First-principles data

With PBE, we obtain for FePt₂Ni₉ intermetallic [P4/mmm] a DOS near E_F (about ±0.4 eV) of 1.276 states/eV per atom, a spin polarization near the Fermi level of -54.82 % and a max. atomic spin moment m_s of 2.907 μB.

In the lab, unstrained NiCr2O4 (Fddd) shows an ordered moment of 1.83 μB (for Ni, 2 K, neutron powder diffraction). With optB88-vdW, we obtain for nickel chromium oxide (NiCr₂O₄) [Fd3̄m] (+1.5% biaxial strain in the (001) plane) a DOS near E_F (about ±0.4 eV) of 0.487 states/eV per atom, a spin polarization near the Fermi level of 98.96 % and a max. atomic spin moment m_s of 2.628 μB.

With r2SCAN, we obtain for ordered Zr₀.₅Ti₀.₅VCo₂Si₂ [Pm] (+2% biaxial strain in the (001) plane, other dimensions held) a DOS near E_F (about ±0.4 eV) of 0.736 states/eV per atom, an E_strained − E_unstrained of 14.19 meV per atom and an average in-plane stress (tensile positive) of 8.433 GPa.

With PBEsol, we obtain for Zr4Al2CN [P-31m] a DOS near E_F (about ±0.4 eV) of 0.362 states/eV per atom and an energy relative to the ordered P3̄m1 structure of -17.91 meV per atom.

Calculations on klockmannite CuSe [P6₃/mmc] (+0.8% uniaxial strain along [0001]) with MS2 yield a DOS near E_F (about ±0.4 eV) of 0.332 states/eV per atom.

Calculations on barium iron oxide (BaFeO₃) [Pm3̄m] (spins ferromagnetic) with BLYP yield a DOS near E_F (about ±0.4 eV) of 0.274 states/eV per atom, a spin polarization near the Fermi level of -15.49 % and a max. atomic spin moment m_s of 2.938 μB.

Calculations on AuCo₂Sn intermetallic [P6̄m2] (spins ferromagnetic) with PBE yield a DOS near E_F (about ±0.4 eV) of 1.072 states/eV per atom, a spin polarization near the Fermi level of -56.00 % and a max. atomic spin moment m_s of 1.228 μB.

Calculations on platinum bismuth phosphide (Pt₂Bi₃P) [P2₁] with PBEsol yield a DOS near E_F (about ±0.4 eV) of 0.351 states/eV per atom.

With PBE, we obtain for Pd3Ni5Si8 [Cm] (+3% uniaxial strain along [001], other dimensions held) a DOS near E_F (about ±0.4 eV) of 0.320 states/eV per atom, an E_strained − E_unstrained of 9.387 meV per atom and a uniaxial tensile stress (negative in compression) of 7.327 GPa.

With r2SCAN, we obtain for WSiC₂ [P3m1] a DOS near E_F (about ±0.4 eV) of 0.318 states/eV per atom.

Calculations on tungsten molybdenum chromium nitride (W₂Mo₅CrN₈) [Pm] (-3% uniaxial strain along [010]) with PBE yield a DOS near E_F (about ±0.4 eV) of 0.428 states/eV per atom.

Calculations on Ta₄NbMoC₂N₄ [P3m1] with PBE yield a DOS near E_F (about ±0.4 eV) of 0.281 states/eV per atom.